Calculated properties

Ce1 Er2 K2 S6 in No. 12 was studied in r2SCAN+rVV10, where its formation energy from the elements equals -2.13 eV atom⁻¹.

Within r2SCAN+rVV10, NbS2I2 in P-1 is found to have a calculated direct band gap of 1.59 eV and a calculated Eg^SOC of 1.51 eV.

Within r2SCAN+rVV10, Br1 Np1 O1 in No. 166 is found to have a Np–O nearest-neighbor distance of 2.36 Å and a Np–Br nearest-neighbor distance of 3.03 Å.

Within HSE06, As1 Au1 Te1 in No. 8 is found to have a calculated bandgap of 0.00 eV.

Ag3 Pt1 Sc4 in No. 123 was studied in r2SCAN, where its R(450 nm) equals 31 %, its R(550 nm) equals 36 %, its R(633 nm) equals 49 % and its R(650 nm) equals 51 %.

Ag1 F12 Na6 in No. 148 was studied in r2SCAN, where its (ρλ)_max (worst transport axis) equals 583 ×10⁻¹⁶ Ω m² and its degree of spin polarization of the current equals -25 %.

Li1 O6 Te1 V1 in No. 163 was studied in r2SCAN shifted to the HSE06 gap, where its direct absorption onset at α = 1 μm⁻¹ equals 3.11 eV, its calculated absorption onset relative to the band gap equals 0.27 eV, its direct absorption onset at α = 10 μm⁻¹ equals 3.29 eV, its direct absorption coefficient at 589 nm equals 0.00 per μm and its maximum theoretical PV efficiency for a 0.5-micrometer-thick absorber (direct absorption only) equals 3.2 %.

LaScTe2 in R-3m was studied in r2SCAN+rVV10, where its N_5d(EF) of La in states/(eV·La atom) equals 0.91, its N_4f(EF) of La in states/(eV·La atom) equals 0.22, its N_3d(EF) of Sc in states/(eV·Sc atom) equals 1.22, its N_5s(EF) of Te in states/(eV·Te atom) equals 0.006 and its N_5p(EF) of Te in states/(eV·Te atom) equals 0.071.

Within r2SCAN, Ga3 Pt1 Y3 in No. 12 is found to have a mean Bader basin volume V_Bader of Y of 16.9 Å3, a mean Bader basin volume V_Bader of Pt of 27.9 Å3 and a mean Bader basin volume V_Bader of Ga of 25.3 Å3.

hexagonal close-packed lead was studied in r2SCAN, where its L* equals 88, its a* value equals -1, its b* coordinate in CIELAB colour space equals -5 and its chroma in the CIE L*a*b* colour space equals 6.

Within r2SCAN+U shifted to the HSE06 gap, Bi2ZnMnO6 in P4mm is found to have a no(589 nm) of 2.77 and a refractive index along the c axis at 589 nm of 2.48.

Mg1 O6 Rh3 in No. 10 was studied in r2SCAN, where its Fermi-level density of states equals 0.38 per eV per atom.

Br2 I1 O1 Rb5 in No. 71 was studied in r2SCAN+rVV10, where its per-atom electron population of the occupied Br(4p) states equals 5.7 and its Br 4p-band center vs. VBM (occupied states) equals -3.89 eV.

Mn3In2O8 in C2/m was studied in r2SCAN+U, where its magnetization M equals 0.23 μB/atom.

Ni1 S14 Si2 Y6 in No. 143 was studied in r2SCAN, where its magnetic polarization J equals 0.049 T.

Within r2SCAN, Co2 Ge2 La3 in No. 71 is found to have a (ρλ)_max (worst transport axis) of 34.2 ×10⁻¹⁶ Ω m² and a degree of spin polarization of the current of 2 %.

Tl3BiNp2O9 in P-3m1 was studied in r2SCAN, where its hole effective mass in the ab plane equals 3.7 m₀ and its hole effective mass along the c axis equals 1.2 m₀.

In2Se2S in C2/m was studied in r2SCAN+rVV10, where its Bader partial charge averaged over In sites equals 1.25 e, its Bader partial charge averaged over Se sites equals -0.75 e and its Bader partial charge averaged over S sites equals -1.01 e.

Within r2SCAN, Cu1 Ga3 in No. 71 is found to have a per-atom electron population of the occupied Cu(3d) states of 9.6, a Cu 3d-band center vs. EF (occupied states) of -3.98 eV, a per-atom electron population of the occupied Ga(4s) states of 1.1, a Ga 4s-band center vs. EF (occupied states) of -6.31 eV, a per-atom electron population of the occupied Ga(4p) states of 2.1 and a Ga 4p-band center vs. EF (occupied states) of -3.78 eV.

F7 K3 Ni2 in No. 139 was studied in r2SCAN+U, where its TN equals 119 K, its TMF equals 226 K, its θCW equals -237 K, its magnon bandwidth W equals 58 meV and its spin-wave velocity vsw (maximum) equals 23 km/s.

Within r2SCAN, Cu1 F6 Mg1 Na1 in No. 149 is found to have a per-atom electron population of the occupied Cu(3d) states of 8.7, a Cu 3d-band center vs. VBM (occupied states) of -3.03 eV, a per-atom electron population of the occupied F(2p) states of 5.7 and a F 2p-band center vs. VBM (occupied states) of -1.82 eV.

Within r2SCAN+rVV10, Ir1 Se4 Te1 in No. 12 is found to have a small-sphere absorption in water over the 400–700 nm range of 12 μm²/μm³ and a small-sphere absorption in water over the 700–1350 nm range of 4.0 μm²/μm³.

Within r2SCAN+rVV10, Ge1 K2 Mg1 Se4 in No. 121 is found to have a conduction-band effective mass parallel to the ab plane of 0.54 m₀ and a me*[001] of 0.73 m₀.

Within r2SCAN+U, Mg1 Mo1 Nb1 O6 in No. 102 is found to have a magnetization M of 0.11 μB/atom.

C9H16N2O7S in No. 4 was studied in HSE06, where its calculated direct band gap equals 5.09 eV and its calculated Eg^SOC equals 4.92 eV.

calcium ruthenium trioxide in No. 182 was studied in r2SCAN, where its electric field gradient asymmetry η at the oxygen nucleus equals 0.12, its O NQCC (absolute value) equals 3.72 MHz and its highest pure quadrupole resonance frequency of oxygen equals 1.11 MHz.

Within r2SCAN, Cu5 Pd12 Sr2 in No. 166 is found to have a mean Bader basin volume V_Bader of Sr of 17.6 Å3, a mean Bader basin volume V_Bader of Pd of 17.8 Å3 and a mean Bader basin volume V_Bader of Cu of 12.1 Å3.

Ba4 In2 S5 Se2 in No. 127 was studied in r2SCAN+rVV10, where its E(VB) − E(VB−1) equals 0.00 eV.

Within r2SCAN, ordered Hf0.5Zr0.5Ir3 in No. 123 is found to have an imaginary part of the interband dielectric function at 3 eV of 24 and an imaginary part of the interband dielectric function at 5 eV of 15.

Within r2SCAN, W2Ni8Pt in C2/m is found to have a W–Ni nearest-neighbor distance of 2.46 Å, a first-neighbor distance r(Ni–Ni) of 2.50 Å and a Ni–Pt nearest-neighbor distance of 2.55 Å.

Within r2SCAN+rVV10, PrLuSe3 in Cmcm is found to have a cell volume per atom of 26.0 Å³ per atom. As measured, it has a volume of 25.67 Å³/atom (193 K, diffraction).

C6H12N2O7P2 in P-1 was studied in r2SCAN+rVV10, where its modulus of rigidity equals 11.5 GPa, its E equals 30.4 GPa, its Poisson's ratio equals 0.32, its crystal density equals 1.82 g/cm3, its incompressibility K equals 26.4 GPa and its universal anisotropic index equals 5.0.